Formula	Space group	System	Theory	Remark	Highest Γ-point phonon frequency [cm-1]	measured
triclinic MgPbSeS	P1	-	PET-MAD-S 1.6 (machine-learned potential)	without LO-TO splitting	363	-
trigonal Pb2HgS2Se	P-3m1	-	PET-OMAD-S (machine-learned potential)	without LO-TO splitting	208	-
MgCd2ZnSe4	Pm	-	PET-MAD-S 1.6 (machine-learned potential)	without LO-TO splitting	280	-
tetragonal SrPt2ZnMg	I-4m2	-	PBEsol	without LO-TO splitting	285	-
tetragonal RbMg4As3	P4/mmm	-	r²SCAN	without LO-TO splitting	317	-
AgCd2AlTe4	I-42m	+3% biaxial strain in the (001) plane	PET-OMAD-S (machine-learned potential)	without LO-TO splitting	295	-
trigonal ZnHgS2	P3m1	-	Stillinger-Weber (force field)	without LO-TO splitting	450	-
MgPt2Zn3	P6/mmm	-	PET-OMat-S (machine-learned potential)	without LO-TO splitting	277	-
orthorhombic Nb5Cr	Cmmm	-2.4% biaxial strain in the (010) plane	PBEsol	without LO-TO splitting	253	-
cubic Ba2AuAs	Fm-3m	-	PBEsol	without LO-TO splitting	107	-
tau-MnAl	P4/mmm	+1% uniaxial strain along [100]	HISS	doubtful; without LO-TO splitting	268	-
TaPd	P4/nmm	-	BLYP	without LO-TO splitting	171	-
monoclinic BiSb3O8	C2	-	PBEsol	without LO-TO splitting	746	-
trigonal InAl5As3P3	P3m1	-	GFN1-xTB (tight binding)	without LO-TO splitting	427	-
PtIrSi	F-43m	-	r²SCAN	without LO-TO splitting	367	-
Pt5Al	P4/mmm	-	EAM (force field)	without LO-TO splitting	280	-
rock salt hafnium nitride	Fm-3m	+5.4% shear strain between [110] and [001]	HSE06	without LO-TO splitting	515	-
cubic ScIrCo4	F-43m	-	r²SCAN	without LO-TO splitting	335	-
CdI2-type vanadium ditelluride	-	-4.5% biaxial strain in the (0001) plane, other dimensions held	rVV10	without LO-TO splitting	280	-
tetragonal MoAlSb	I4mm	-	PBEsol	without LO-TO splitting	336	-
triclinic AgGaCl3Br	P1	-1% uniaxial strain along [100]	HISS	without LO-TO splitting	374	-
trigonal Be3MgS3Se	P3m1	-	BLYP+U	without LO-TO splitting	595	-
tetragonal BaZnGa2Al	I-4m2	-2% uniaxial strain along [001]	r²SCAN	without LO-TO splitting	258	-
trigonal CdZn2Se3	P3m1	at 3 GPa	HSE06	without LO-TO splitting	241	-
monoclinic Ga2AlB2P5	Cm	-	r²SCAN	without LO-TO splitting	686	-
tetragonal dinickel boride	I4/mcm	-1.2% uniaxial strain along [001]	HSE06	without LO-TO splitting	461	-
rhombohedral cesium hexafluorobromate	R-3m	+1.5% biaxial strain in the (11-20) plane	r²SCAN	without LO-TO splitting	558	unstrained CsBrF6 (R-3): highest zone-centre phonon = 562 cm⁻¹ (powder, Raman)
rhombohedral ScHBrI	R3m	-	HSE06+D3(BJ)	without LO-TO splitting	999	-
monoclinic Sr2La2O2Te3	C2/m	-	r²SCAN	without LO-TO splitting	527	-
tetragonal HfTiMnRh	P4mm	-	r²SCAN	without LO-TO splitting	326	-
rhombohedral VGaF6	R-3	+2.25% biaxial strain in the (0001) plane	r²SCAN	without LO-TO splitting	655	-
monoclinic CoAlSi	P2_1/m	at 3 GPa	LDA	without LO-TO splitting	478	-